Computed values

[PBEsol+U] HoB12 (space group Fm-3m), (001) surface, 3.7 Å film (remark: doubtful: the cell isn't fully relaxed): density of electronic states g(E) within roughly 0.2 eV on either side of the Fermi level = 0.541 states/eV per atom, spin polarisation near the Fermi level = -33.38 %, max. atomic spin moment m_s = 3.290 μ_B
[HSE03+SOC] Rb2TaF2Br4 (space group C2/m, no. 12), (110) surface, 5.9 Å thick layer: density of electronic states g(E) within roughly 0.2 eV on either side of the Fermi level = 0.566 states/eV per atom
[PBEsol] H6AlO4I (space group C2/c), Sn substituting for Al, 1 in 4: net μ_spin per cell = 1 μ_B, max. atomic spin moment m_s = 0.228 μ_B
[r2SCAN] In5GaAs2Sb4 (space group Pm, no. 6), Sn-for-Sb substitution (site 4 of 4), 1 in every 8 substituted: lattice parameter a = 7.094 Å, b = 4.083 Å, c-axis lattice parameter = 10.68 Å, ⟨d⟩ from the doped site to its 6 NNs = 3.082 Å, atomic volume change ΔΩ/Ω_0 = 0.206 %
[HSE06] Y3CuAl3 (space group P-1, no. 2), Ga-for-Al substitution (next to 2 Al), 1 in every 12 substituted: density of electronic states g(E) within roughly 0.4 eV on either side of the Fermi level = 0.556 states/eV per atom
[PBEsol] Mn4CrSe8 (space group R-3m, no. 166), Co-for-Mn substitution (site 1 of 2), 1 in every 8 substituted: density of electronic states g(E) within roughly 0.4 eV on either side of the Fermi level = 0.591 states/eV per atom, spin polarisation near the Fermi level = -19.33 %, net μ_spin per cell = 29.47 μ_B, max. atomic spin moment m_s = 3.829 μ_B
[PBEsol+D3] anticotunnite Li2O, (010) surface, 6.2 Å thick layer: computed E_gap = 2.59 eV; vs lab value: bulk Li2O (Fm-3m): band gap = 8.0 eV
[HISS] WMo3 (space group Pm-3n, no. 223), neutral interstitial H, periodic cell with 32 atoms: density of electronic states g(E) within roughly 0.4 eV on either side of the Fermi level = 0.352 states/eV per atom
[r2SCAN] CaPt2Ga2 (space group P4/nmm, no. 129): density of electronic states g(E) within roughly 0.2 eV on either side of the Fermi level = 0.418 states/eV per atom
[r2SCAN] TaH2 (space group Fm-3m, no. 225), (111) surface, 5.2 Å thick layer: WF = 4.27 eV
[HSE06] Au2Ag3, (0001) thin film, thickness ≈ 12 Å, indexed as {111} in the underlying cubic cell, Pd substituted for the outermost Ag: computed E_gap = 0.00 eV
[PBEsol] MnRuNiGa (space group F-43m): formation energy = -0.20 eV/atom
[r2SCAN] CdZn3S3Se (space group Cm, no. 8), (010) surface, 7.8 Å thick layer: surface formation energy = 0.42 J m⁻²
[HSE06] Ta2NbWC4 (space group P4mm), (110) surface, 6.6 Å film: computed E_gap = 0.00 eV
[r²SCAN+SOC] Ti3Ni4 (space group R-3, no. 148), Sc-for-Ni substitution (14-fold site), 1 in every 16 substituted: density of electronic states g(E) within roughly 0.4 eV on either side of the Fermi level = 0.935 states/eV per atom
[r2SCAN] CaGa4O7 (space group C2/c, no. 15), W-for-Ca substitution, 1 in every 4 substituted: energy of substitution = 8.43 eV
[r²SCAN-L] A15 V3Sb (space group Pm-3n, no. 223), Si-for-Sb substitution, 1 in every 8 substituted: density of electronic states g(E) within roughly 0.4 eV on either side of the Fermi level = 0.911 states/eV per atom
[LDA] TaW6Mo (space group Cmmm, no. 65), neutral missing W atom (site 2 of 3), periodic cell with 32 atoms: density of electronic states g(E) within roughly 0.4 eV on either side of the Fermi level = 0.497 states/eV per atom
[PBEsol] CsIO3 (space group Pmn21, no. 31), (100) surface, 13.1 Å thick layer: IP = 6.15 eV
[PET-MAD-S 1.6 (machine-learned potential)] AgCuAlGaSe4 (space group Pm, no. 6): polycrystalline shear wave velocity = 2.067 km s⁻¹, θ_D from elastic constants = 242.1 K
[MACE-MPA-0 (machine-learned potential)] Pd3Pt2NiGe3 (space group Pm, no. 6), Ir-for-Pt substitution (4-fold site), 1 in every 8 substituted: energy of substitution = 0.55 eV
[r2SCAN] Ga4NAs2Sb (space group Fmm2): computed E_gap = 0.57 eV
[vdW-DF2] SrMgLaIn, (110) thin film, ~14 Å thick: density of electronic states g(E) within roughly 0.2 eV on either side of the Fermi level = 0.972 states/eV per atom
[HSE06] TaWMo4Al2 (space group R-3m, no. 166), (11-20) surface, 11.1 Å thick layer: WF = 4.64 eV